Calculated properties

Within PBE, Sr2HfNbO6 (P4/mmm, #123) (remark: without LO-TO splitting) is found to have a highest phonon wavenumber at q = 0 (without LO–TO splitting) of 717 cm^-1.

Within PBEsol, Rb2Ca2AsSb (P4mm, #99) ((001) in-plane biaxial strain of +1%) (remark: without LO-TO splitting) is found to have a highest phonon wavenumber at q = 0 (without LO–TO splitting) of 204 cm^-1.

Measurements on unstrained CdTe (F-43m) find a highest zone-centre phonon of 141 cm⁻¹ (Raman scattering). Within LDA, zinc-blende CdTe (F-43m) (+1.5% biaxial strain in the (001) plane, other dimensions held) (remark: without LO-TO splitting) is found to have a highest phonon wavenumber at q = 0 (without LO–TO splitting) of 144 cm^-1.

Within MACE-MPA-0 (machine-learned potential), Y4InN5 (R-3m, #166) (remark: without LO-TO splitting) is found to have a highest phonon wavenumber at q = 0 (without LO–TO splitting) of 536 cm^-1.

GaAl2PAs2 (P3m1, #156) (3 GPa) was studied in PBEsol (remark: without LO-TO splitting), where its highest phonon wavenumber at q = 0 (without LO–TO splitting) equals 431 cm^-1.

Within PBEsol, ScGa2Y3N6 (C2/m) (remark: without LO-TO splitting) is found to have a highest phonon wavenumber at q = 0 (without LO–TO splitting) of 600 cm^-1.

Within PBEsol, Ag2CuSn (P3m1, #156) (remark: without LO-TO splitting) is found to have a highest phonon wavenumber at q = 0 (without LO–TO splitting) of 196 cm^-1.

RbNiCl3 (P63/mmc) (-0.75% biaxial strain in the (0001) plane) was studied in r2SCAN (remark: without LO-TO splitting), where its highest phonon wavenumber at q = 0 (without LO–TO splitting) equals 291 cm^-1.

Within SevenNet-0 (machine-learned potential), YZnTlC2 (P-4m2) (remark: without LO-TO splitting) is found to have a highest phonon wavenumber at q = 0 (without LO–TO splitting) of 487 cm^-1.

In experiments on unstrained SnO2 (rutile, P42/mnm), the highest zone-centre phonon is 779.2 cm⁻¹ (powder, Raman). cassiterite (tin(IV) oxide) (+2% [001] uniaxial strain) was studied in SevenNet-l3i5+D3(BJ) (machine-learned potential) (remark: without LO-TO splitting), where its highest phonon wavenumber at q = 0 (without LO–TO splitting) equals 740 cm^-1.

As measured, unstrained BiVO4 (I41/amd) has a highest zone-centre phonon of 858 cm⁻¹ (Raman). tetragonal zircon BiVO4 (I41/amd) (-2.4% uniaxial strain along [110]) was studied in PBE (remark: without LO-TO splitting), where its highest phonon wavenumber at q = 0 (without LO–TO splitting) equals 842 cm^-1.

hexagonal delafossite ScCuO2 ((10-10) in-plane biaxial strain of -1.2%) was studied in r2SCAN (remark: without LO-TO splitting), where its highest phonon wavenumber at q = 0 (without LO–TO splitting) equals 772 cm^-1.